Computed values

Task: estimate the LDA result for HfZr3O8 [C222, No. 21].
Answer: calculated min. direct gap 4.024 eV

Task: estimate the HSE06 result for Sc4AlN5 [I4/mmm, No. 139].
Answer: calculated min. direct gap 1.107 eV

Task: estimate the GW (G₀W₀@PBE) result for Ga2AlP3 [P3m1, No. 156].
Answer: calculated min. direct gap 2.513 eV

Task: estimate the PBE0@PBE result for In3Ga2Al3P8 [Cm, No. 8].
Answer: calculated min. direct gap 2.824 eV

Q: What does GW (G₀W₀@PBE) give for Al2TeSe [P-6m2, No. 187]?
A: The calculated min. direct gap is 2.180 eV.

Task: estimate the PBE result for Li2SrNb2O7 [I4/mmm, No. 139] ([001] axis strained uniaxially by +1%).
Answer: calculated min. direct gap 2.041 eV

Q: What does BLYP give for B1 AlN?
A: The calculated min. direct gap is 5.283 eV.
Experiment gives AlN (F-43m) a smallest direct gap of 5.93 eV (film, spectroscopic ellipsometry).

Q: What does PBE+D3(BJ) give for a freestanding sheet of Bi3SbS6?
A: The calculated min. direct gap is 1.276 eV.

Task: estimate the HSEsol result for Sb2Se2Te [R-3m].
Answer: calculated min. direct gap 0.692 eV

Task: estimate the PBEsol+U result for TiSiO4 [Cmmm, No. 65].
Answer: calculated min. direct gap 1.331 eV

Q: What does B3LYP give for YInAlN3 [P3m1, No. 156] (-3% (0001) biaxial strain)?
A: The calculated min. direct gap is 3.164 eV.

Q: What does vdW-DF2 give for MgCaO2 [P3m1, No. 156]?
A: The calculated min. direct gap is 3.067 eV.

Q: What does HSE06@PBE give for MoSeTe [R3m, No. 160] (+1% (0001) biaxial strain)?
A: The calculated min. direct gap is 1.686 eV.

Q: What does PBE0@PBE give for InGaPAs [R3m, No. 160] (-1.5% (0001) biaxial strain)?
A: The calculated min. direct gap is 1.555 eV.

Q: What does PBE+D3(BJ) give for In4Te2SeS [P3m1, No. 156] (-0.75% (0001) biaxial strain)?
A: The calculated min. direct gap is 0.338 eV.

Q: What does r2SCAN give for CaCo2S4 [Fd-3m]?
A: The calculated min. direct gap is 1.318 eV.

Task: estimate the PBE result for YLuSc2In2N6 [C2, No. 5] (pressure: 2 GPa).
Answer: calculated min. direct gap 1.604 eV

Q: What does LAK give for ZrSSe [P3m1, No. 156]?
A: The calculated min. direct gap is 1.644 eV.

Task: estimate the LDA result for Al2AsSb [P-4m2, No. 115] ([100] axis strained uniaxially by -1%).
Answer: calculated min. direct gap 0.753 eV

Q: What does HSE06 give for In2Ga2P3As [R3m, No. 160]?
A: The calculated min. direct gap is 1.064 eV.

Task: estimate the r2SCAN result for MgBe3O4 [P3m1, No. 156].
Answer: calculated min. direct gap 5.593 eV

Task: estimate the HSEsol result for Pb8Se7Te [C2/m, No. 12].
Answer: calculated min. direct gap 0.687 eV

Task: estimate the PBEsol result for Al5P3As2 [I-4m2].
Answer: calculated min. direct gap 1.454 eV

Task: estimate the GLLB-SC result for InPS4 [I-4, No. 82] (+2% (001) biaxial strain).
Answer: calculated min. direct gap 4.167 eV
In the lab, unstrained InPS4 (I-4) shows a band gap of 3.44 eV.